Compound & Space group & Case & observed & Method & Result \\
\hline
MnFe$_4$SiB$_2$ & I4/mcm, No. 140 & - & MnFe4SiB2 (alloy, tetragonal Cr5B3 type, I4/mcm): saturation moment per atom = 1.065 μB (5 K, SQUID magnetometry) & r2SCAN & total magnetic moment per atom 1.38 Bohr magnetons per atom \\
Sc$_6$ZnTe$_2$ & Pnma, No. 62 & - & - & r2SCAN+rVV10 & density 4.74 g/cm3; ΔE vs. competing phases 7 meV atom⁻¹; crystal binding energy relative to isolated atoms 4.28 eV per atom; N(E$_F$) 0.86 per eV per atom \\
CaFe2SiC & Cmcm & - & - & r2SCAN & cell volume per atom 13.5 A^3/atom \\
Sr7CaTa16O48 & Cm & (20-1) surface & - & r2SCAN & surface formation energy 1.11 J/m^2 \\
tetragonal thallium monoselenide & - & - & band gap = 0.73 eV (tetragonal, single crystal, indirect, optical absorption) & r2SCAN+rVV10 & calculated E$_g$ 0.14 eV \\
Cu7Be & Fm-3m & - & - & r2SCAN & modulus of rigidity (G) 55 GPa; modulus of elasticity 149 GPa \\
TiMo$_7$ & P4/mmm, No. 123 & (113) face & - & r2SCAN & E$_{vac}$ − E$_F$ 4.23 eV \\
AgUBr$_6$ & C2, No. 5 & - & - & HSE06 & calculated minimum vertical gap between the valence and conduction bands 2.33 eV \\
CuV(PO$_4$)$_2$ & P$\bar{1}$, No. 2 & - & - & r2SCAN+U+rVV10 & calculated minimum vertical gap between the valence and conduction bands 1.51 eV \\
Zr3GaO & Cmcm & - & - & r2SCAN & crystal elongation from the Wulff construction 1.11; equilibrium crystal shape (ECS) flatness 1.07; fraction of the Wulff shape covered by the predominant {hkl} family 33 %; mean specific surface energy of the Wulff polyhedron 1.748 J/m^2; formation energy at a particle size of 5 nm -1.267 eV per atom; sphericity (Wulff construction) 0.94 \\
IrWO$_6$ & P2$_1$/c, No. 14 & neutral oxygen vacancy (VO), O-rich & - & r2SCAN & formation enthalpy 1.87 eV \\
Hf$_4$Se & I$\bar{4}$2d, No. 122 & - & - & r2SCAN & cell volume per atom 21.2 A^3/atom \\
Li$_6$AuTl & R$\bar{3}$m, No. 166 & - & - & r2SCAN+rVV10 & cell volume per atom 16.5 A^3/atom \\
Mo$_2$Si & I4/mcm, No. 140 & - & - & r2SCAN & ΔE for the lowest-energy site swap of two unlike atoms 3.54 eV \\
CuHg$_2$GaS$_4$ & I$\bar{4}$, No. 82 & - & - & r2SCAN+rVV10 & cell volume per atom 21.7 A^3/atom \\
Th$_2$Al & I4/mcm, No. 140 & - & - & RPBE & DFT (RPBE) adsorption energy for O* -2.599 eV \\